{"formula": "CsTaOBrCl3", "sg": "P1", "xc": "r²SCAN", "remark": "without LO-TO splitting", "highest-frequency Γ mode without LO–TO splitting [cm⁻¹]": 632}
{"formula": "L21 Ru2VSi", "case": "pressure: 10 GPa", "xc": "SevenNet-0 (machine-learned potential)", "remark": "not the ground state; without LO-TO splitting", "highest-frequency Γ mode without LO–TO splitting [cm⁻¹]": 265}
{"formula": "Al2V", "sg": "P6/mmm, #191", "xc": "SevenNet-l3i5 (machine-learned potential)", "remark": "without LO-TO splitting", "highest-frequency Γ mode without LO–TO splitting [cm⁻¹]": 435}
{"formula": "ordered Zr0.5Ti0.5PtSi", "sg": "P-4m2, #115", "case": "biaxially strained by -4.5% in the (001) plane, cell otherwise fixed", "xc": "GGA-PBEsol", "remark": "without LO-TO splitting", "highest-frequency Γ mode without LO–TO splitting [cm⁻¹]": 387}
{"formula": "AgLaOSe", "sg": "P4/nmm, #129", "case": "-1% strain applied along the [001] axis", "xc": "MACE-MPA-0 (machine-learned potential)", "remark": "without LO-TO splitting", "highest-frequency Γ mode without LO–TO splitting [cm⁻¹]": 421}
{"formula": "Nb2SrBa3O9", "sg": "P-3m1, #164", "xc": "GGA-PBEsol", "remark": "without LO-TO splitting", "highest-frequency Γ mode without LO–TO splitting [cm⁻¹]": 820}
{"formula": "IrNb", "sg": "P4/mmm, #123", "case": "biaxially strained by +1.6% in the (110) plane, cell otherwise fixed", "xc": "PET-OMAD-S (machine-learned potential)", "remark": "without LO-TO splitting", "highest-frequency Γ mode without LO–TO splitting [cm⁻¹]": 188}
{"formula": "LiPtTi4", "sg": "P4/mmm, #123", "case": "-1.6% (110) biaxial strain", "xc": "PET-OMat-S (machine-learned potential)", "remark": "without LO-TO splitting", "highest-frequency Γ mode without LO–TO splitting [cm⁻¹]": 388}
{"formula": "Ag2CuSc", "sg": "P4mm, #99", "xc": "SevenNet-0 (machine-learned potential)", "remark": "without LO-TO splitting", "highest-frequency Γ mode without LO–TO splitting [cm⁻¹]": 220}
{"formula": "YGaAl3N5", "sg": "Imm2", "case": "+0.5% biaxial strain in the (100) plane", "xc": "GGA-PBEsol", "remark": "without LO-TO splitting", "highest-frequency Γ mode without LO–TO splitting [cm⁻¹]": 766}
{"formula": "NH4At", "sg": "Imm2, #44", "xc": "PET-MAD-S 1.6 (machine-learned potential)", "remark": "without LO-TO splitting", "highest-frequency Γ mode without LO–TO splitting [cm⁻¹]": 3442}
{"formula": "InSn2Au", "sg": "I-4m2, #119", "case": "in the unit cell of AuAg2In", "xc": "r²SCAN", "remark": "without LO-TO splitting", "highest-frequency Γ mode without LO–TO splitting [cm⁻¹]": 211}
{"formula": "ordered CdS0.8Se0.2", "sg": "Cm, #8", "xc": "r²SCAN", "remark": "without LO-TO splitting", "highest-frequency Γ mode without LO–TO splitting [cm⁻¹]": 291}
{"formula": "BiSr2Sb2", "sg": "Immm, #71", "xc": "HSE", "remark": "without LO-TO splitting", "highest-frequency Γ mode without LO–TO splitting [cm⁻¹]": 140}
{"formula": "AlHfTi6", "sg": "P-6m2, #187", "case": "+1% (0001) biaxial strain", "xc": "HSE", "remark": "without LO-TO splitting", "highest-frequency Γ mode without LO–TO splitting [cm⁻¹]": 274}
{"formula": "rhombohedral BN", "case": "+3% strain applied along the [11-20] axis", "xc": "rev-vdW-DF2", "remark": "without LO-TO splitting", "highest-frequency Γ mode without LO–TO splitting [cm⁻¹]": 1304, "lab value": "unstrained BN (rhombohedral, ABC stacking, R3m): highest zone-centre phonon 1366 cm⁻¹ (powder, Raman spectroscopy)"}